DFT results

HfTaC2 [R-3m], (10-14) surface / r2SCAN meta-GGA / ΔE_ads of undissociated CH4 at the r²SCAN level -0.15 eV
B1 Ru1 [P6_3/mmc, no. 194] / r2SCAN meta-GGA / average volume per atom 10 Å³/atom
Ca1 Cs2 F4 [I4/mmm, no. 139] / r2SCAN+rVV10 / formation enthalpy -3.5 eV atom⁻¹
B2 C33 O1 Si36 [P31m, no. 157] / r2SCAN meta-GGA / ρ 3.18 g/cm³ / energy relative to the most stable decomposition products 46 meV/atom / energy of cohesion 6.33 eV atom⁻¹
Sr-åkermanite (Sr2MgSi2O7), (101) surface plane / r2SCAN meta-GGA / specific surface energy 1.1 J m-2
W7ReSi4 [P4/mmm], (001) surface / r2SCAN meta-GGA / ΔE_ads of undissociated H2O at the r²SCAN level -0.65 eV
Ca2 Nb1 O4 [Pbca, no. 61] / r2SCAN meta-GGA / calculated band gap 0.3 eV
O5 Ti2 V1 [Cmcm, no. 63] / HSE06 hybrid DFT / ρ 4.12 g/cm³ / energy relative to the most stable decomposition products 37 meV/atom
Mg1 Ni2 O3 [Immm, no. 71] / r2SCAN+U / G 117 GPa / Young's modulus (Y) 294 GPa
Nb1 O3 Tl1 [P4mm, no. 99] / HSE06 hybrid DFT / calculated minimum direct band gap 3.41 eV
O48 Po1 Te12 W3 [P-1, no. 2] / r2SCANh / calculated SOC-corrected band gap 2.66 eV / ρ 6.78 g/cm³
B4 Mn3 W1 [Pm, no. 6] / r2SCAN meta-GGA / ρ 8.98 g/cm³ / energy relative to the most stable decomposition products 16 meV/atom / energy of cohesion 5.74 eV atom⁻¹ / N(E_F) 0.23 per eV per atom
Ti3Sn [Fm-3m] / r2SCAN meta-GGA / net spin moment 0.5 μB/atom
K1 S1 Se1 Ta1 [P6_3mc, no. 186] / r2SCAN+rVV10 / G 50 GPa / Young's modulus (Y) 124 GPa
NaHf4N5 [Immm] / HSE06 hybrid DFT / calculated band gap 0.0 eV
half-Heusler TiCoSb [F-43m] / r2SCAN+rVV10 / G 87 GPa / Young's modulus (Y) 220 GPa [measured: Young's modulus = 196 GPa (sound velocities)]
Co1 Mn3 V4 [Im-3m, no. 229] / r2SCAN meta-GGA / mean formation energy of a set of vacancies 2.38 eV
Co1 Mg1 O3 [P-1, no. 2] / r2SCAN+U / G 100 GPa / Young's modulus (Y) 254 GPa
S2 Sr3 Te1 [Immm, no. 71], (001) surface plane / r2SCAN+rVV10 / specific surface energy 0.5 J m-2
Mg6Zn5In2Sb2O18F2 [I-4] / a hybrid's calculation of manganese's light (HSE06 ΔSCF on r2SCAN+U's structure, scaled to measurement) / luminescence energy of divalent manganese 2.26 eV
C2 Ge1 N4 [P-4n2, no. 118] / r2SCAN meta-GGA / formation enthalpy 0.2 eV atom⁻¹
Co1 Sc5 Se5 [C2/m, no. 12] / DFT (PBEsol) / formation enthalpy -1.4 eV atom⁻¹
Al4 Be1 C9 Mg3 Si4 [Cmcm, no. 63], start: r²SCAN, carriers: electrons / G0W0@r2SCAN / electron effective mass m* from single-shot GW along the axis of smallest mass 0.24 m0 / G0W0 electron effective mass along the heaviest direction 0.59 m0 / n-type DOS effective mass m_d* at the G₀W₀ level 0.38 m0 / assured conduction-band density of states effective mass in the G0W0 approximation 0.34 m0 / N_v*K* (electrons, G_0W_0) 1.3 / assured electron Fermi-surface complexity factor N_v*K* at the G₀W₀ level 1.1
N2 Sn1 Zr1 [R3m, no. 160] / HSE06 hybrid DFT / calculated minimum direct band gap 2.50 eV / calculated SOC-corrected band gap 1.71 eV / ρ 5.94 g/cm³ / energy relative to the most stable decomposition products 351 meV/atom